Task: estimate the DFT-LDA result for Ge2Si3C3 (Pm).
Answer: density of states within about 0.2 eV of the Fermi level 0.159 states/eV per atom

Task: estimate the DFT (PBEsol) result for monoclinic BaCuYSe3 (P2_1/m) (on the lattice of BaCuBiSe3).
Answer: computed smallest direct gap 0.621 eV

Task: estimate the PET-OMat-S (machine-learned potential) result for orthorhombic FeNi3B2 (Fmm2) (remark: not the ground state; without LO-TO splitting).
Answer: top optical phonon 492 cm-1

Task: estimate the DFT (PBEsol) result for CsAuSe2O8 (P-1).
Answer: elastic Debye temperature 152.3 K

Q: What does PET-OMat-S+D3(BJ) (machine-learned potential) give for rhombohedral Ti2Ge5C7 (R3m) (remark: without LO-TO splitting)?
A: The top optical phonon is 753 cm-1.

Q: What does DFT (PBEsol) give for orthorhombic magnesium tantalate (MgTa2O6) (Imm2) (remark: without LO-TO splitting)?
A: The top optical phonon is 924 cm-1.

Task: estimate the HSE06 hybrid DFT result for orthorhombic HfTi3CN (Amm2).
Answer: density of states within about 0.2 eV of the Fermi level 0.383 states/eV per atom

Q: What does MS-PBEl give for cubic Fe3PdC (Pm-3m)?
A: The energy of formation is 0.1 eV/atom.

Q: What does HSE12 give for tetragonal BeZnPbSiAs4 (I-4)?
A: The computed band gap is 0.6 eV.

Task: estimate the DFT (PBEsol) result for monoclinic ordered Cs0.25Rb0.75Br2 (Cm).
Answer: bulk modulus 10 GPa

Q: What does DFT-LDA give for SnPb3STe2Se (Pm) (remark: doubtful: the gap is so narrow that the bands may be inverted)?
A: The hole mass (harmonic mean over directions) is 0.287 m_e.

Task: estimate the HSE06 hybrid DFT result for VMo3N4 (P-6m2) (+2.4% shear strain between [0001] and [1-100]).
Answer: density of states within about 0.2 eV of the Fermi level 0.286 states/eV per atom

Task: estimate the r2SCAN meta-GGA result for orthorhombic BaPb3S4 (Cmmm) (-1.6% uniaxial strain along [010]).
Answer: lattice constant a 8.633 Å, lattice constant b 11.97 Å, lattice constant c 4.318 Å, density 6.600 g/cm³, mean distance to the nearest neighbour 2.981 Å and shortest distance from Pb to its first shell of neighbours 2.941 Å

Q: What does HSE06 hybrid DFT give for hexagonal Ta2Sn (P6_3/mmc)?
A: The density of states within about 0.2 eV of the Fermi level is 0.603 states/eV per atom.

Task: estimate the r2SCAN meta-GGA result for MgLa2GeO6 (R-3) (+2% uniaxial strain along [11-20]) (remark: without LO-TO splitting).
Answer: top optical phonon 713 cm-1

Q: What does r2SCAN meta-GGA give for cubic SnCoGe (F-43m)?
A: The bulk modulus is 119 GPa.

Task: estimate the DFT (PBEsol) result for YBiO4 (C2/c) (remark: without LO-TO splitting).
Answer: top optical phonon 615 cm-1

Task: estimate the PET-OMAD-S (machine-learned potential) result for monoclinic CuCdGaS3 (Cm) (+1.5% biaxial strain in the (001) plane).
Answer: volume 20 Å³/atom

Task: estimate the AFQMC result for tetragonal strontium disulfide (SrS2) (I4/mcm).
Answer: cohesive energy 4.224 eV/atom

Q: What does r2SCAN+D3(BJ)-ATM+SOC give for rhombohedral Ag3TaSSe3 (R3m) (-1.5% biaxial strain in the (0001) plane)?
A: The energy relative to the unstrained cell is 1.106 meV/atom and the mean in-plane stress, positive in tension is -0.411 GPa.

Q: What does r2SCAN meta-GGA give for monoclinic Y10PN (P2/m) (+1% biaxial strain in the (001) plane)?
A: The volume is 30 Å³/atom.

Task: estimate the HISS result for hexagonal ordered Ti0.75Hf0.25 (P6_3/mmc).
Answer: density of states within about 0.4 eV of the Fermi level 0.625 states/eV per atom and highest zone-centre vibration of the computed cell 274.5 cm⁻¹

Task: estimate the r2SCAN meta-GGA result for Hf5Mo (Cmmm) (on the lattice of Ta5Mo).
Answer: density of states within about 0.2 eV of the Fermi level 1.062 states/eV per atom

Q: What does LDA (VWN) give for tetragonal ordered Mg0.5Cd0.5Se (P-4m2)?
A: The computed band gap is 1.2 eV.

Q: What does LDA+SOC give for La2SbSe (P4/mmm)?
A: The density of states within about 0.2 eV of the Fermi level is 0.430 states/eV per atom and the mean Fermi velocity is 6.058 10⁵ m/s.

Task: estimate the PBEsol+U+SOC result for trigonal SrFe2O6 (P-31m) (remark: not the ground state).
Answer: largest spin moment on one atom 2.814 μB and largest orbital moment on one atom, in size 0.012 μB

Task: estimate the DFT (PBEsol) result for tetragonal YCuZnAl2 (I4mm).
Answer: bulk modulus 96 GPa

Task: estimate the DFT (PBEsol) result for cubic TiCr2 (Fd-3m) (+1% uniaxial strain along [111]).
Answer: density of states within about 0.2 eV of the Fermi level 0.541 states/eV per atom, energy relative to the unstrained cell 0.865 meV/atom and uniaxial stress, positive in tension 2.189 GPa

Q: What does DFT (PBEsol) give for orthorhombic Ti5Ir (Cmmm)?
A: The bulk modulus is 147 GPa.

Task: estimate the SOGGA result for tetragonal Ba2IrH5 (I4mm).
Answer: lowest optical phonon at the zone centre (negative if imaginary) 85.44 cm⁻¹

Task: estimate the DFT (PBEsol) result for cubic antiperovskite K3OI.
Answer: volume 29 Å³/atom
Measurements on K3OI (Pm-3m) find a volume of 29.49 Å³/atom (diffraction).

Task: estimate the HSE12 result for orthorhombic Pt2Cu3Ag3 (Fmmm).
Answer: volume 15 Å³/atom